Q: What does LDA give for ordered PbSe0.5Te0.5 (C2/m)?
A: The mean atomic volume is 29.5 Å³ per atom.

Q: What does PET-OMat-S (machine-learned potential) give for NiCu7 intermetallic (Fm-3m) ((001) plane strained biaxially by +1%)?
A: The mean atomic volume is 11.7 Å³ per atom.

Task: estimate the GFN1-xTB (tight binding) result for AsIn6P5 (C222) ((001) plane strained biaxially by +3%).
Answer: mean atomic volume 27.4 Å³ per atom

Task: estimate the GGA-PBEsol result for the scandium gold germanide ScAuGe (P4/nmm).
Answer: mean atomic volume 21.2 Å³ per atom
Measurements on ScAuGe (P63mc) find a volume of 18.34 Å³/atom (diffraction).

Task: estimate the WC result for CaCd2As2 (P-3m1) (-1.5% biaxial strain in the (0001) plane).
Answer: mean atomic volume 23.2 Å³ per atom
Experiment gives unstrained CaCd2As2 (P-3m1) a volume of 23.99 Å³/atom (diffraction).

Task: estimate the LDA result for NiSc (Pm-3m) (-3% biaxial strain in the (001) plane).
Answer: mean atomic volume 14.2 Å³ per atom
Experiment gives unstrained NiSc (Pm-3m) a volume of 15.94 Å³/atom (diffraction).

Q: What does PET-MAD-S 1.6 (machine-learned potential) give for ordered In0.5Al0.5Sb (R3m)?
A: The mean atomic volume is 32.1 Å³ per atom.

Q: What does rigid-ion Morse (force field) give for the magnesium zinc oxide MgZn5O6 (Cm) ((001) plane strained biaxially by -2.25%)?
A: The mean atomic volume is 11.5 Å³ per atom.

Task: estimate the MEAM (force field) result for MnFeCoNi (Pmm2) (+1.6% biaxial strain in the (001) plane).
Answer: mean atomic volume 11.7 Å³ per atom

Q: What does GGA-PBE give for Hg2Zn3SeTe4 (Imm2) (+3% biaxial strain in the (001) plane)?
A: The mean atomic volume is 32.1 Å³ per atom.

Q: What does GGA-PBEsol give for Ge2O6Sn (C2/c)?
A: The mean atomic volume is 13.4 Å³ per atom.

Q: What does GGA-PBEsol give for Lu4CoSn8 intermetallic (Pmm2) ((001) plane strained biaxially by +1%)?
A: The mean atomic volume is 23.4 Å³ per atom.